First-principles data

Task: estimate the SevenNet-0+D3(BJ) (machine-learned potential) result for TaNbO2Br4I2 in #8 (uniaxial strain ε = +0.8% along [001]).
Answer: energy relative to the unstrained cell 0.029 meV/atom and uniaxial stress, positive in tension 0.049 GPa

Q: What does r2SCAN give for Zn2SnTe4 in #82?
A: The volume is 32.3 Å³ per atom.

Task: estimate the MACE-MPA-0 (machine-learned potential) result for TiNbAl in Imm2.
Answer: lowest optical phonon at the zone centre (negative if imaginary) 153.3 cm⁻¹

Q: What does LDA give for CuCd2GaTe4 in I-4?
A: The hole mass (harmonic mean over directions) is 0.096 m_e, the shear modulus (Hill average) is 20.65 GPa, the Young's modulus (Hill average) is 54.70 GPa, the elastic constant C11 is 70.11 GPa and the elastic constant C12 is 43.42 GPa.

When Ga2S3 (Cc) is measured, the volume is 21.34 Å³/atom (294 K, diffraction).
Q: What does PET-MAD-S 1.6 (machine-learned potential) give for Ga2S3 in Imm2?
A: The volume is 21.9 Å³ per atom.

Q: What does AM05 give for Ca2RuNiGe2 in P-4m2?
A: The volume is 19.3 Å³ per atom.

Task: estimate the PBEsol result for BaEu4Ca in #123.
Answer: volume 41.4 Å³ per atom

Q: What does r2SCAN give for Ba2HfS2Se2 in #139 (biaxial ε∥ = -1.2%, (001) plane)?
A: The volume is 28.4 Å³ per atom.

Task: estimate the DD-r2SCANH result for Y2SSe2 in #71 (biaxial ε∥ = -1.5%, (100) plane).
Answer: calculated smallest direct gap 2.722 eV

Task: estimate the r2SCAN result for Sr2MnTeO6 in #225 (remark: not the ground state).
Answer: highest zone-centre vibration of the computed cell 710.8 cm⁻¹ and largest spin moment on one atom 4.277 μB

Q: What does r2SCAN give for LiAuSb2 in #12?
A: The energy of formation is -0.25 eV per atom.

Task: estimate the r2SCAN result for InAl3P3Sb in #156 (in the unit cell of GaAl3P3Sb).
Answer: mean distance to the nearest neighbour 2.392 Å and mean distance from the In site to its 4 nearest neighbours 2.486 Å

Q: What does HSE06 give for Rb5NaO2Te in #123?
A: The lowest optical phonon at the zone centre (negative if imaginary) is 44.62 cm⁻¹.

Q: What does DD-RSH-CAM give for BeCd2O3 in #44 (biaxial ε∥ = -2.4%, (001) plane)?
A: The calculated smallest direct gap is 2.910 eV.

Q: What does vdW-DF3-opt1 give for CdSn4S5 in #79 (remark: doubtful: the gap is so narrow that the bands may be inverted)?
A: The mean electron mass is 0.22 electron masses.

Q: What does optB88-vdW give for SrCaMgP2 in #36?
A: The volume is 24.8 Å³ per atom.

Task: estimate the r2SCAN result for Ba2CuO3 in #71 (uniaxial strain ε = +0.5% along [001]).
Answer: density of states within about 0.2 eV of the Fermi level 0.115 states/eV per atom, energy relative to the unstrained cell 0.175 meV/atom and uniaxial stress, positive in tension 0.632 GPa

Q: What does rVV10 give for MgSnGe2O6 in #146 (remark: without LO-TO splitting)?
A: The top optical phonon is 591 cm⁻¹.

Q: What does rev-vdW-DF2 give for ZrTiS4 in #164 (biaxial ε∥ = -0.75%, (0001) plane)?
A: The energy relative to the unstrained cell is 1.217 meV/atom and the mean in-plane stress, positive in tension is -1.253 GPa.

Task: estimate the r2SCAN+SOC result for YLi5F8 in #119.
Answer: volume 9.9 Å³ per atom

Q: What does HSE06 give for LuSbO3 in #160?
A: The calculated band gap is 4.70 eV.

Experimentally, MgO (rocksalt, Fm-3m) has a band gap of 7.5 eV (approximate value).
Task: estimate the vdW-DF-cx result for MgO (magnesium monoxide) in #156.
Answer: calculated band gap 3.31 eV

Task: estimate the SevenNet-0 (machine-learned potential) result for SrLaAg2Ge2 in #164 (remark: without LO-TO splitting).
Answer: top optical phonon 149 cm⁻¹

Q: What does MACE-MPA-0+D3(BJ) (machine-learned potential) give for HfS (hafnium monosulfide) in #109 (biaxial ε∥ = -3%, (001) plane) (remark: without LO-TO splitting)?
A: The top optical phonon is 315 cm⁻¹.

Task: estimate the HSE06 result for CaPdAg4 in #216.
Answer: density of states within about 0.2 eV of the Fermi level 0.246 states/eV per atom

Q: What does rev-vdW-DF2 give for V3Mo2 in Fmmm?
A: The density of states within about 0.4 eV of the Fermi level is 1.070 states/eV per atom.

Q: What does HISS give for Ca3Mg in #221?
A: The density of states within about 0.2 eV of the Fermi level is 0.799 states/eV per atom and the mean Fermi velocity is 5.111 10⁵ m/s.

Q: What does r2SCAN+D3(BJ) give for SiHF3 in Cmc21 (at 3 GPa)?
A: The lowest optical phonon at the zone centre (negative if imaginary) is 70.66 cm⁻¹.

Task: estimate the TASK result for CaBePH in #156.
Answer: hole mass (harmonic mean over directions) 0.495 m_e

Q: What does vdW-DF-cx give for MgAuZn2 in #123?
A: The energy of formation is -0.25 eV per atom.

Q: What does PET-MAD-S 1.6 (machine-learned potential) give for Mg2Cd3SeTe4 in #160 (biaxial ε∥ = +0.8%, (10-10) plane)?
A: The energy relative to the unstrained cell is 0.821 meV/atom and the mean in-plane stress, positive in tension is 0.477 GPa.

Q: What does PBEsol give for VMo2Mn in #216?
A: The volume is 13.5 Å³ per atom.